* trigonal Cd2NiY3 (P-3m1, trigonal), lattice parameters set to Y3PtCd2 values: GGA-PBEsol electronic DOS in a window of about ±0.2 eV centered on the Fermi energy 0.663 states/eV per atom
* Mg3Cu4Sn (I4/mmm): HSE06 electronic DOS in a window of about ±0.2 eV centered on the Fermi energy 0.206 states/eV per atom
* tetragonal Au4Pt4Zr (I4/mmm, tetragonal): MS-B86bl electronic DOS in a window of about ±0.2 eV centered on the Fermi energy 0.288 states/eV per atom
* rhombohedral AlW6Mo (R-3m, rhombohedral): r²SCAN electronic DOS in a window of about ±0.2 eV centered on the Fermi energy 0.485 states/eV per atom, G_Hill 122.8 GPa, Hill Young's modulus E_H 321.8 GPa, elastic modulus C11 460.6 GPa, elastic modulus C12 210.8 GPa, elastic modulus C13 180.7 GPa
* tetragonal AgPd8 (I4/mmm, tetragonal): v2-sregTM electronic DOS in a window of about ±0.2 eV centered on the Fermi energy 1.719 states/eV per atom
* MnRhAs (P-62m), spins parallel: GGA-PBEsol electronic DOS in a window of about ±0.2 eV centered on the Fermi energy 0.483 states/eV per atom, near-E_F spin polarization -68.78 %, largest single-site spin moment (m_max) 3.264 Bohr magnetons; vs experiment: MnRhAs (P-62m): ordered moment = 3.55 μB (for Mn, roughly, at 6 K, by neutron diffraction)
* Cd3SbI3 (Pm-3m): LDA electronic DOS in a window of about ±0.2 eV centered on the Fermi energy 0.321 states/eV per atom
* tetragonal CdAgY2 (P4/mmm, tetragonal), (001) biaxial strain, ε = +2.4%: BLYP electronic DOS in a window of about ±0.2 eV centered on the Fermi energy 1.015 states/eV per atom, mean Fermi velocity ⟨v_F⟩ 2.750 10⁵ m/s, mean in-plane stress (negative in compression) 1.606 GPa